First-principles data

bismuth copper oxysulfide (P4/nmm, no. 129)
functional: AFQMC on cohesion (with the RPA's size correction)
E_coh (AFQMC): 3.732 eV/atom
fraction of the cohesive energy due to electron correlation: 64 %

Sc₇Ni₂Te₂ (Imm2, no. 44)
functional: DFT (r2SCAN)
remark: the magnetic order is undecided
maximum magnetic moment on an individual atom: 0.09 μB
μ_0M: 0.03 T
abs(P(E_F)): 9 %
energy of the lowest non-ferromagnetic order relative to the ferromagnetic state: 1 meV per magnetic atom

Sc₅Al (P2₁/m, no. 11)
functional: DFT (r2SCAN)
formation energy: -0.2 eV/atom

ScIr₂Si₂(001) surface (I4/mmm, no. 139)
functional: DFT (r2SCAN)
surface energy γ: 1.6 J m-2

TiV₂C₃ (Immm, no. 71)
functional: r2SCAN+DMFT at 600 K with a fixed double counting, paramagnetic
paramagnetic DMFT band gap: 0.0 eV
DMFT mass enhancement: 1.17
largest DMFT instantaneous local moment m_inst along the spin quantisation axis: 1.71 μB
maximum persistent local moment μ_loc (one Cartesian component, paramagnetic DMFT): 0.11 μB

FeTiTaO₆ (P4₂nm, no. 102)
functional: DFT (r2SCAN)
band gap of the r2SCAN starting point for G0W0: 1.84 eV

cubic spinel zinc germanate
functional: DFT (r2SCAN)
atomic volume: 10 Å³ per atom
experiment: Zn2GeO4 (R-3): volume = 13.41 Å³/atom (diffraction)

V₉Fe₃Ga₄ (Pm, no. 6)
functional: DFT (r2SCAN)
formation energy: -0.2 eV/atom

Mn₅Co₆Ga (Cmmm, no. 65)
functional: DFT (r2SCAN)
rigidity modulus: 121 GPa
elastic modulus: 302 GPa

ThAu2Cd (Fm-3m)
functional: DFT (r2SCAN)
atomic volume: 22 Å³ per atom

double hexagonal close-packed iron monohydride
functional: DFT (r2SCAN)
atomic volume: 7 Å³ per atom

Fe₄Ir (I4/m, no. 87)
functional: DFT (r2SCAN)
incompressibility: 206 GPa